First-principles data

crystal, symmetry, system, functional, V/N [Å^3/atom], lab value
CsSr2Nb3O10, P4/mmm, -, r²SCAN, 15.0, volume 14.71 Å³/atom (diffraction)
CuGa₂AsTe₂, I4̄m2, -, r²SCAN, 25.7, -
Nb₄Rh₂Te₁₃, C2/m, -, r2SCAN+rVV10, 28.0, -
HfSnO₄, P2/c, -, PBE0, 12.1, -
CaZn15Be16Te32, I-4m2, -, HSEsol, 25.2, -
CaDy₂Te₄, P2/m, -, r²SCAN, 34.7, -
Cu₁₆Zn₈Sn₇GeS₃₂, Cm, -, r2SCANh, 19.7, -
CaAu₂Ga, Pnma, -, r²SCAN, 20.3, -
Sm₃ThAs₄, Cmmm, -, r2SCAN+rVV10, 26.2, -
Nb₅Be₂Sb, I4/mcm, -, r2SCAN+rVV10, 16.2, -
ReRu₃, P6₃/mmc, -, r²SCAN, 13.8, -
VOCl, Pmmn, -, r2SCAN+U+rVV10, 16.4, volume 16.44 Å³/atom (diffraction)
U₂RhGa₃, Cm, -, r²SCAN, 19.8, -
CaPtF₆, R3̄, -, r²SCAN, 14.6, volume 14.64 Å³/atom (diffraction)
Ag₁₆In₈Al₈TeSe₃₁, P1, -, HSEsol, 25.7, -
LiYI₄, P2/m, -, r²SCAN, 39.3, -
Co14Pt, P42/mnm, -, r²SCAN, 11.3, -
Cu₂CdSnTe₃S, Cm, -, HSE06+D3, 26.6, -
ZrOsSi, P6̄2m, without spin polarization, r²SCAN, 15.9, -
K₃SbO₄, P2/c, -, r²SCAN, 16.2, -
TbRhSb, Pnma, -, r2SCAN+rVV10, 21.0, -
YMg₂O₃, Immm, -, r²SCAN, 11.3, -
Sr₃AlO₄F, I4/mcm, -, r²SCAN, 14.1, -
K₄U₃O₁₀, I4/mmm, -, r²SCAN, 16.6, -